rhombohedral La2ScInO6 (R-3); CAM-B3LYP (remark: without LO-TO splitting); highest-frequency Γ mode without LO–TO splitting 689 cm⁻¹
rhombohedral NaRhF6 (R-3), biaxially strained by -2.4% in the (0001) plane, cell otherwise fixed; SevenNet-0 (machine-learned potential) (remark: doubtful: it relaxed to a cell whose proportions differ from the given one's by over 8%; without LO-TO splitting); highest-frequency Γ mode without LO–TO splitting 600 cm⁻¹
V3In (Pm-3n); HSE06 (remark: without LO-TO splitting); highest-frequency Γ mode without LO–TO splitting 251 cm⁻¹
Be5Cu (F-43m); PBEsol (remark: without LO-TO splitting); highest-frequency Γ mode without LO–TO splitting 953 cm⁻¹
tetragonal ordered Ga0.5Al0.5N (P4/mmm); r²SCAN (remark: without LO-TO splitting); highest-frequency Γ mode without LO–TO splitting 675 cm⁻¹
orthorhombic Ti6Cd2Cu (Fmmm), uniaxial [010] strain of +1.5%; r²SCAN (remark: without LO-TO splitting); highest-frequency Γ mode without LO–TO splitting 284 cm⁻¹
orthorhombic ordered Ge0.25Si0.75 (Cmcm); r²SCAN (remark: without LO-TO splitting); highest-frequency Γ mode without LO–TO splitting 495 cm⁻¹ [experiment: Ge0.25Si0.75 (diamond-type random alloy, Fd-3m): highest zone-centre phonon 502 cm⁻¹ (film, 300 K, Raman scattering)]
rhombohedral CaHgCl2 (R-3m); PBEsol (remark: without LO-TO splitting); highest-frequency Γ mode without LO–TO splitting 268 cm⁻¹
tetragonal CaBeF4 (I41/a), shear strain of +3.6% between the [110] and [001] directions; r²SCAN (remark: without LO-TO splitting); highest-frequency Γ mode without LO–TO splitting 792 cm⁻¹
tetragonal HfVAl2 (P4/mmm); PBEsol (remark: without LO-TO splitting); highest-frequency Γ mode without LO–TO splitting 326 cm⁻¹
monoclinic Pb3Se2Te (C2/c); PBEsol (remark: without LO-TO splitting); highest-frequency Γ mode without LO–TO splitting 130 cm⁻¹
Cs2PdS2 (Immm); PBEsol (remark: without LO-TO splitting); highest-frequency Γ mode without LO–TO splitting 316 cm⁻¹